formula  space group  system  observed  theory  remark  result
Ba2WO5  Pnma  -  a = 7.383, b = 5.714, c = 11.47 Å (single crystal, single-crystal X-ray diffraction, on the paper's own axes)  DFT (PBEsol)  -  lattice constant a 7.362 Å; lattice constant b 5.691 Å; lattice constant c 11.44 Å
CuMg7Si4  P-1  pair in the close arrangement  -  CHGNet 0.3.0 (machine-learned potential)  -  interaction energy of the pair (negative for attraction) 0.019 eV
Cs2O3Se  P-3m1  -  -  SevenNet-l3i5 (machine-learned potential)  -  elastic constant C44 5.58 GPa; highest zone-centre vibration of the computed cell 790.4 cm⁻¹; Poisson's ratio (Hill average) 0.352; longitudinal speed of sound in a polycrystal 2.662 km/s; transverse speed of sound in a polycrystal 1.273 km/s; elastic Debye temperature 143.9 K
Ge4HfSc  Amm2  -  -  r²SCAN+SOC  -  density of states within about 0.2 eV of the Fermi level 0.274 states/eV per atom
Nb2Mo6CN7  P3m1  Bi substituting for Mo (site 2 of 6), 16.7% Bi  -  r2SCAN meta-GGA  doubtful  density of states within about 0.4 eV of the Fermi level 0.342 states/eV per atom
Bi2In3Sr2  C2/m  -  -  r2SCAN meta-GGA  doubtful: it includes the strain energy of another functional's geometry  energy of formation -0.51 eV per atom
As2Fe4Y  P42/mnm  (100) surface plane, 10.7 Å thick  -  r2SCAN meta-GGA  doubtful  work function 4.50 eV
Ba4BrHN2  R-3m  (11-20) surface plane, 8.0 Å thick  -  r2SCAN meta-GGA  -  electron affinity 0.99 eV
Co8NbZr3  Cm  neutral zirconium antisite on the cobalt site (site 4 of 4), 36-atom simulation cell  -  HSE06 hybrid DFT  -  density of states within about 0.4 eV of the Fermi level 0.742 states/eV per atom
Mg5SSe5Sr  Cm  -  -  ωB97X  -  theoretical band gap 7.77 eV
Ba2Li2S5Zr  C2/m  (010) surface plane, 8.0 Å thick  -  DFT (PBEsol)  -  ionization potential 4.82 eV
Os3O6BrCl5  Fmm2  -  -  MACE-MPA-0 (machine-learned potential)  doubtful: it includes the strain energy of another functional's geometry  energy of formation -0.89 eV per atom